Calculated properties

Crystal; Space group; System; Theory; Remark; Result; expt.
Mg2NbO4; Imma; constrained to the Mg2TiO4 lattice; GGA-PBE; -; "mean distance to the nearest neighbour 1.965 Å; mean distance from the Nb site to its 6 nearest neighbours 2.067 Å"; -
W2Se3Te; -; freestanding sheet; Stillinger-Weber (force field); -; mean in-plane Young's modulus of the sheet 113.3 N/m; -
GeSiS2Se2; C2; C2 order with 50% unlike pairs; DFT-LDA; -; theoretical band gap 1.37 eV; -
ZrV2N3; P-3m1; -; PET-OMat-S (machine-learned potential); -; volume 9.9 Å³ per atom; -
ZrPt6Si6; P6/mmm; -; TPSS; -; density of states within about 0.4 eV of the Fermi level 0.491 states/eV per atom; -
Ti4CN3; Pmmm; -; PW91; -; density of states within about 0.2 eV of the Fermi level 0.393 states/eV per atom; -
LaYNb2O8; P2; -0.75% biaxial strain in the (100) plane; r²SCAN; -; volume 12.9 Å³ per atom; -
Ti2VTa2C5; R-3m; -; PET-MAD-S 1.6 (machine-learned potential); without LO-TO splitting; top optical phonon 690 cm⁻¹; -
TlBiS2; R-3m; -3.6% uniaxial strain along [11-20], other dimensions held; GGA-PBE; doubtful: so small a gap may close between the k-points; theoretical band gap 0.07 eV; unstrained TlBiS2 (R-3m): band gap = 0.4 eV
GeSiC; P3m1; -; GGA-PBEsol; -; energy of formation 1.18 eV per atom; -
RuPtNiAl3; P4mm; -; SCAN; doubtful: it includes the strain energy of another functional's geometry; energy of formation -0.98 eV per atom; -
ZrSiGeC; R3m; -; PET-OMAD-S (machine-learned potential); -; energy of formation -0.01 eV per atom; -
Y9Sc2InN12; C2/m; -; GGA-PBE; -; hole mass (harmonic mean over directions) 0.438 m_e; -
B2 SrCd; -; -; r²SCAN; -; energy of formation -0.35 eV per atom; -
Mn2AlO4; Imma; +1.5% biaxial strain in the (001) plane; GGA-PBE; -; volume 10.8 Å³ per atom; -
metallic rhodium (Rh); -; -; r2SCAN+rVV10; -; volume 13.7 Å³ per atom; volume = 13.75 Å³/atom (diffraction)
PbSiO4; I4_1md; -; MACE-MPA-0 (machine-learned potential); -; volume 11.5 Å³ per atom; -
NbCr2CN2; P3m1; -; SevenNet-0 (machine-learned potential); -; volume 9.6 Å³ per atom; -
Fe3Co2Pt; Imma; +0.5% biaxial strain in the (001) plane; GGA-PBE; -; "lattice constant a 3.930 Å; lattice constant b 6.491 Å; lattice constant c 11.71 Å; density 10.69 g/cm³; mean distance to the nearest neighbour 2.476 Å; shortest distance from Co to its first shell of neighbours 2.443 Å"; -
CuPt-ordered GaAlAs2; R3m; -; GGA-PBEsol; -; "elastic constant C33 143.7 GPa; elastic constant C44 32.82 GPa"; -
PbCdSeTe; R3m; -; r²SCAN; -; volume 28.7 Å³ per atom; -
Ba6Y2Co4O15; C2; -; r²SCAN; -; net moment 0.00 μB per atom; -
Co4HfZrSi4; P4/mmm; +3.6% [110] uniaxial strain, lateral dimensions fixed; r2SCAN+rVV10; -; theoretical band gap 0.00 eV; -
Sr2MgBiO6; Fm-3m; -; DFT-LDA; -; bulk modulus 128 GPa; -